Calculated properties

| Formula | Space group | expt. | Method | Remark | Formation energy [eV/atom] |
|---|---|---|---|---|---|
| TiMoCo2 | Cmmm, #65 | - | PET-OMat-S (machine-learned potential) | - | -0.11 |
| PtPdTe2S2 | Pm, #6 | - | optB88-vdW | - | -0.38 |
| Mg5S2Se2Te | I-4m2 | - | PET-OMAD-S+D3(BJ) (machine-learned potential) | - | -1.20 |
| V4Au5 | I4/mmm | - | PET-MAD-S 1.6 (machine-learned potential) | - | 0.04 |
| TaNbCN | Cm, #8 | - | rVV10 | doubtful: it includes the strain energy of another functional's geometry | -0.69 |
| LiAgO | R3m, #160 | - | MACE-MPA-0 (machine-learned potential) | - | -0.90 |
| Al2Mn | Fm-3m, #225 | - | PBEsol | - | 0.15 |
| MgZnSn2O6 | R3 | - | PBE | - | -1.77 |
| InGa3N3As | P3m1, #156 | - | PBEsol | - | -0.17 |
| TiNb2MoCo8 | P-4m2, #115 | - | rev-vdW-DF2 | doubtful: it includes the strain energy of another functional's geometry | -0.18 |
| Al5P3As2 | R3m, #160 | - | LDA | - | -0.55 |
| Al2AsSb | P3m1, #156 | - | LDA | doubtful: it includes the strain energy of another functional's geometry | -0.27 |
| Ca2Mg4AsBi3 | Cm, #8 | - | PBE | - | -0.63 |
| Zn2HfPbO6 | R3, #146 | - | SevenNet-l3i5+D3(BJ) (machine-learned potential) | - | -1.88 |
| PtCo3Ge2Si2 | Pm, #6 | - | MS2 | doubtful: it includes the strain energy of another functional's geometry | -0.38 |
| WNbS2Se2 | P3m1, #156 | - | LDA | doubtful: it includes the strain energy of another functional's geometry | -0.92 |
| CuInW2O8 | P2, #3 | - | PBE | - | -1.77 |
| hafnium orthosilicate | F-43m, #216 | HfSiO4 (I41/amd): formation enthalpy -2050 kJ/mol (powder, 298 K, drop solution calorimetry) | PBE | - | -3.09 |
| BaFe2HfO6 | R32, #155 | - | PBEsol | - | -2.13 |
| PbCdSeTe | R3m, #160 | - | LDA | - | -0.38 |
| HfZrN2 | P4mm, #99 | - | rSCAN | doubtful: it includes the strain energy of another functional's geometry | -2.00 |
| LuCrSn | Pnma, #62 | - | PBE | - | -0.23 |
| Co2Pd4Ge2Si | Pm, #6 | - | PET-OMat-S (machine-learned potential) | - | -0.39 |
| SnGeO2 | Cm, #8 | - | rVV10 | - | -1.24 |